Computed values

formula; space group; system; measured; functional; remark; average volume per atom [Å³/atom]
monoclinic Cr3Se4; -; -1% uniaxial strain along [010]; -; MS2; -; 19.5
ordered Zn0.5Cd0.5Te; P-4m2; at 1.5 GPa; -; DFT (LDA); -; 28.7
Hg6SeS2Te3; P31m; -; -; Stillinger-Weber (force field); -; 29.6
hcp Ru; P63/mmc; +1% biaxial strain in the (0001) plane; unstrained Ru (P63/mmc): volume = 13.55 Å³/atom (diffraction); GFN1-xTB (tight binding); -; 14.3
Al2CuMn; P4/mmm; -; -; DFT-PBE; -; 13.2
ordered Mg0.75Zn0.25O; C2/m; +0.5% biaxial strain in the (001) plane; -; PET-OMat-S (machine-learned potential); -; 9.8
Ga3P2As; P-3m1; -; -; DFT-r2SCAN; -; 17.5
VAl; P-6m2; -; -; DFT-PBE; -; 14.5
Sr2SbNbO6; Pmm2; -; -; MACE-MPA-0 (machine-learned potential); doubtful: it relaxed to a cell whose proportions differ from the given one's by over 8%; 16.6
PdPtFe2; I4/mmm; -; -; EAM (force field); -; 13.0
Sb2O3; Fdd2; -; Sb2O3 (Fd-3m): volume = 17.34 Å³/atom (diffraction); PBE+D3(BJ); -; 20.1
CuAgS; Cmcm; +2.25% biaxial strain in the (100) plane; unstrained CuAgS (Cmcm): volume = 18.00 Å³/atom (diffraction); DFT-PBEsol; -; 18.0
Ag2S; Cmcm; -; Ag2S (P21/c): volume = 18.95 Å³/atom (diffraction); DFT-PBEsol; -; 19.3
NiO; P4/nmm; -; NiO (Fm-3m): volume = 9.08 Å³/atom (diffraction); rev-vdW-DF2; -; 10.4
NiAs-type MoN; P6_3/mmc; -; MoN (P63mc): volume = 10.01 Å³/atom (diffraction); DFT-PBEsol; -; 9.8
BaPSe3; P2_1/c; -; volume = 28.68 Å³/atom (diffraction); DFT-PBEsol; -; 27.8
Ni8GeSi7; Pm; +4.5% uniaxial strain along [100]; -; GFN1-xTB (tight binding); doubtful: it relaxed to a cell whose proportions differ from the given one's by over 8%; 13.9
Ni3Co2Fe5; P2/m; +2% uniaxial strain along [010]; -; PET-OMat-S (machine-learned potential); -; 11.3
Sn2AgCo; Pmn2_1; -; -; DFT-PBEsol; -; 18.4
TiSi2O6; C222; at 4 GPa; -; DFT-PBE; -; 15.6
Co6TaTi; P4/mmm; +2% uniaxial strain along [100]; -; EAM (force field); -; 12.5
ReHfS2Te2; Imm2; -; -; DFT-PBE; -; 25.1
Co6MoTi; P4/mmm; -; -; DFT-PBE; -; 11.4
InTe; P63/mmc; -; InTe (Fm-3m): volume = 29.22 Å³/atom (diffraction); r2SCAN+D3(BJ); -; 36.1